First-principles data

crystal, symmetry, system, experiment, functional, remark, result
ordered Ga0.75Al0.25As, P3m1, "As-site N (site 6 of 8), 1/24 substitution", -, r²SCAN, -, a-axis length 3.963 angstrom; c-axis lattice parameter 26.07 angstrom; mean dopant–neighbour distance over the 4 closest atoms 2.048 angstrom; atomic volume change ΔΩ/Ω0 -2.697 %
FeCo3Pt4, I4/mmm, "Mn substituting for Co (next to 4 Co and 8 Pt), 1 in 12", -, GGA-PBEsol, -, a-axis length 5.339 angstrom; c-axis lattice parameter 7.381 angstrom; mean dopant–neighbour distance over the 12 closest atoms 2.673 angstrom; atomic volume change ΔΩ/Ω0 0.461 %
Ti4RuPd, P4/mmm, -, -, r²SCAN, -, a-axis length 3.079 angstrom; c-axis lattice parameter 9.830 angstrom; crystal density 7.109 g/cm³; ⟨dNN⟩ 2.693 angstrom; minimum nearest-neighbour distance 2.655 angstrom
ZrAuIn, P63mc, "Zr-site W, 1/12 substitution", -, r²SCAN, -, a-axis length 4.609 angstrom; c-axis lattice parameter 6.755 angstrom; mean dopant–neighbour distance over the 14 closest atoms 3.157 angstrom; atomic volume change ΔΩ/Ω0 -1.709 %
In3SnBi, C2/m, -, -, GGA-PBEsol, "doubtful: the k-mesh, or the interpolation on it, may be too coarse", a-axis length 11.43 angstrom; b lattice parameter 4.468 angstrom; c-axis lattice parameter 10.64 angstrom
BaHSI, P63mc, -, -, HSE, -, a-axis length 5.270 angstrom; c-axis lattice parameter 11.42 angstrom
ordered Ge0.125Si0.875, R-3m, "Ge-site As, 25% arsenic-substituted, +0.8% equibiaxial strain in (0001) ∥ cubic {111}", -, GGA-PBEsol, -, a-axis length 4.953 angstrom; c-axis lattice parameter 24.84 angstrom; mean dopant–neighbour distance over the 6 closest atoms 2.572 angstrom; atomic volume change ΔΩ/Ω0 0.222 %
Cu2ScAlS2Se2, C2, -, -, HSE, -, a-axis length 7.735 angstrom; b lattice parameter 11.25 angstrom; c-axis lattice parameter 5.464 angstrom; crystal density 4.068 g/cm³; ⟨dNN⟩ 2.339 angstrom; average distance d_avg from Sc to the 4 nearest atoms 2.513 angstrom
niobium tetratelluride (NbTe4), P4/mcc, -, a = 6.494 Å (powder X-ray diffraction), r²SCAN, -, a-axis length 6.601 angstrom; c-axis lattice parameter 6.943 angstrom; crystal density 6.623 g/cm³; ⟨dNN⟩ 2.901 angstrom; minimum nearest-neighbour distance 2.901 angstrom
LaAuCu4, F-43m, -, -, r²SCAN, -, a-axis length 7.239 angstrom
RuTeSe, P2/m, -, -, r²SCAN, -, a-axis length 5.161 angstrom; b lattice parameter 3.914 angstrom; c-axis lattice parameter 6.234 angstrom; crystal density 8.123 g/cm³; ⟨dNN⟩ 2.543 angstrom; average distance d_avg from Ru to the 6 nearest atoms 2.564 angstrom
Bi3InSb2Te9, Cm, -, -, r2SCAN+D3(BJ), -, a-axis length 20.91 angstrom; b lattice parameter 4.332 angstrom; c-axis lattice parameter 14.34 angstrom; crystal density 7.021 g/cm³; ⟨dNN⟩ 3.020 angstrom; lattice angle β of the conventional cell 129.0 °
MoCo2Al, P4/mmm, -, -, r²SCAN, -, a-axis length 2.698 angstrom; c-axis lattice parameter 6.563 angstrom; crystal density 8.371 g/cm³; ⟨dNN⟩ 2.474 angstrom; minimum nearest-neighbour distance 2.430 angstrom
CaAuAs, P31m, "Ge substituting for As (next to 3 Au and 6 Ca), 1 in 9", -, r²SCAN, -, a-axis length 7.201 angstrom; c-axis lattice parameter 4.239 angstrom; mean dopant–neighbour distance over the 9 closest atoms 2.891 angstrom; atomic volume change ΔΩ/Ω0 0.172 %
Ga5AlP5As, P1, "P-site N (site 4 of 5), 1/10 substitution", -, r²SCAN, -, a-axis length 3.824 angstrom; b lattice parameter 6.733 angstrom; c-axis lattice parameter 10.10 angstrom; mean dopant–neighbour distance over the 4 closest atoms 2.046 angstrom; atomic volume change ΔΩ/Ω0 -4.016 %
ordered Mg0.75Cd0.25Se, P-43m, "Cd-site Zn, 1/8 substitution", -, r²SCAN, -, a-axis length 5.978 angstrom; mean dopant–neighbour distance over the 4 closest atoms 2.486 angstrom; atomic volume change ΔΩ/Ω0 -0.719 %